Calculations on AgBiOTe [P4/nmm] (+0.75% shear strain between [001] and [110]) with DFT (r2SCAN) yield a calculated band gap Eg of 0.3 eV.
With mBEEF, we obtain for tetragonal manganese aluminum [P4/mmm] a calculated band gap Eg of 0.0 eV.
Calculations on orthorhombic ordered Hf0.75Ti0.25Ir [Imm2] (-1.5% biaxial strain parallel to (100)) with hybrid DFT (HSE06) yield a calculated band gap Eg of 0.0 eV.
Calculations on tetragonal Ta2SiP3 [P-4m2] (constrained to the Hf2SiP3 lattice) with DFT-PBEsol yield a calculated band gap Eg of 0.0 eV.
With DFT (r2SCAN), we obtain for rhombohedral zinc indium titanium oxide (ZnIn2TiO6) [R3] a calculated band gap Eg of 2.9 eV.
Calculations on orthorhombic hafnium tantalum niobium carbide (HfTaNbC2) [Imm2] (-1% biaxial strain parallel to (001)) with DFT (r2SCAN) yield a calculated band gap Eg of 0.0 eV.
With HLE17, we obtain for cubic lithium scandium platinum silicide (LiScPtSi) [F-43m] (+1% biaxial strain parallel to (001)) a calculated band gap Eg of 1.1 eV.
Calculations on monoclinic ZrTe2S6 [C2/m] (-2% biaxial strain parallel to (001)) with rVV10 yield a calculated band gap Eg of 0.9 eV.
Calculations on tetragonal YPt2Ag intermetallic [I4/mmm] with M06-SX yield a calculated band gap Eg of 0.0 eV.
With PBEsol+D3(BJ), we obtain for Zn7Se2S4Te [Cm] a calculated band gap Eg of 1.0 eV.
Calculations on tetragonal SrAlPd2Ga intermetallic [I-4m2] with hybrid DFT (HSE06) yield a calculated band gap Eg of 0.0 eV.
With DD-RSH-CAM, we obtain for orthorhombic Ga2AlSb2As [Imm2] a calculated band gap Eg of 1.2 eV.
Calculations on Ti2PtCuAl4 [Amm2] with hybrid DFT (HSE06) yield a calculated band gap Eg of 0.0 eV.
Measurements on unstrained Si3N4 (amorphous) find a band gap of 5.0 eV (298 K). Calculations on beta-silicon nitride [P63/m] (under uniaxial strain of -2% in the [0001] direction) with DD-r2SCANH yield a calculated band gap Eg of 7.1 eV.
As measured, TiB (Pnma) has a band gap of 0 eV (a metal, no gap). With hybrid DFT (HSE06), we obtain for monoclinic titanium monoboride [P21/m] a calculated band gap Eg of 0.0 eV.
In the lab, BaCd2As2 (CaAl2Si2-type trigonal, P-3m1) at ambient pressure shows a band gap of 0.4 eV (ceramic, four-probe electrical resistivity versus temperature). With hybrid DFT (HSE06), we obtain for CaAl2Si2-type BaCd2As2 [P-3m1] (at 2 GPa) a calculated band gap Eg of 1.1 eV.